| Crystal | Symmetry | System | Theory | Remark | Theoretical band gap Eg [eV] | measured |
|---|---|---|---|---|---|---|
| In2GaBi3S9 | - | sheet | HSEsol | - | 2.1 | - |
| KNaCl2 | P-3m1 | +0.75% biaxial strain in the (0001) plane | GW (G₀W₀@PBE) | - | 7.8 | - |
| Al2InGaTeSe3 | - | freestanding sheet, in-plane εxx = εyy = -2% | PBE0@PBE | - | 3.0 | - |
| Sr2AgAuBi2 | P-6m2 | - | optB88-vdW | - | 0.0 | - |
| α-Sn | Fd-3m | -0.8% uniaxial strain along [001] | SCAN | - | 0.0 | unstrained Sn (Fd-3m): band gap 0 eV (at an unstated temperature) |
| CrFeZnTl | P4mm | - | SCAN | not the ground state | 0.0 | - |
| Ni5Ge3 | C2/c | at 5 GPa | PW91 | - | 0.0 | - |
| In2Al2PAs3 | Cm | -0.8% [010] uniaxial strain | GLLB-SC | - | 1.7 | - |